Calculated properties

CsLi<sub>2</sub>F<sub>3</sub> (space group Cmcm) / r²SCAN / volume per atom: 16.2 Å3/atom
PuGe<sub>3</sub> (space group Pm-3m) / r²SCAN / volume per atom: 19.3 Å3/atom
ZrFe5Ga7 (space group Imm2) / r²SCAN / volume per atom: 14.2 Å3/atom
BaAgSb (space group I4<sub>1</sub>md) / r2SCAN+rVV10 / volume per atom: 31.5 Å3/atom; vs expt.: BaAgSb (P63/mmc): volume 30.99 Å³/atom (diffraction)
Y<sub>5</sub>BiTe<sub>4</sub> (space group I4/mmm) / r2SCAN+rVV10 / volume per atom: 29.4 Å3/atom
Rb5BiO4F2 (space group Amm2) / r2SCAN+rVV10 / volume per atom: 22.9 Å3/atom
C<sub>13</sub>H<sub>19</sub>N<sub>5</sub>O<sub>3</sub> (space group P-1) / r2SCAN+rVV10 / volume per atom: 8.8 Å3/atom
Mg2Co5AlB2 (space group P4/mbm) / r²SCAN / volume per atom: 10.5 Å3/atom
Ce8Re13B12 (space group R-3m) / r²SCAN / volume per atom: 14.3 Å3/atom
PbBeF4 (space group I41/amd) / r²SCAN / volume per atom: 14.4 Å3/atom; vs expt.: PbBeF4 (Pnma): volume 12.91 Å³/atom (diffraction)
Sc<sub>5</sub>ZrAs<sub>6</sub> (space group C2/m) / r²SCAN / volume per atom: 20.4 Å3/atom
Mo<sub>2</sub>NiIr (space group Pmm2) / r²SCAN / volume per atom: 13.9 Å3/atom
Nb<sub>6</sub>GeSb (space group Pm-3) / r²SCAN / volume per atom: 17.8 Å3/atom
CaGe<sub>2</sub>S<sub>4</sub> (space group Pnma) / r²SCAN / volume per atom: 24.3 Å3/atom
C<sub>14</sub>H<sub>12</sub>Cl<sub>2</sub>Te<sub>2</sub> (space group C2/c) / r2SCAN+rVV10 / volume per atom: 12.1 Å3/atom
K<sub>3</sub>ZnIn<sub>3</sub>Br<sub>8</sub> (space group R-3m) / r2SCAN+rVV10 / volume per atom: 36.1 Å3/atom
PdAuGa<sub>3</sub> (space group Immm) / r²SCAN / volume per atom: 17.0 Å3/atom
C10H16FeN6O2 (space group Cc) / r2SCAN+rVV10 / volume per atom: 9.2 Å3/atom
Hf<sub>2</sub>Ta<sub>3</sub>Ga<sub>4</sub> (space group P2<sub>1</sub>/c) / r²SCAN / volume per atom: 17.4 Å3/atom
Li6Zr6HCl18 (space group P1) / r²SCAN / volume per atom: 21.2 Å3/atom
NiAu<sub>2</sub> (space group I4/mmm) / r²SCAN / volume per atom: 15.3 Å3/atom
MoF5 (space group Pbcm) / r2SCAN+U+rVV10 / volume per atom: 14.5 Å3/atom; vs expt.: MoF5 (C2/m): volume 14.65 Å³/atom (diffraction)
Ti3Ga2N (space group P4132) / r²SCAN / volume per atom: 13.3 Å3/atom
MgMo<sub>2</sub>O<sub>2</sub>(PO<sub>4</sub>)<sub>2</sub> (space group P-1) / r2SCAN+U / volume per atom: 12.0 Å3/atom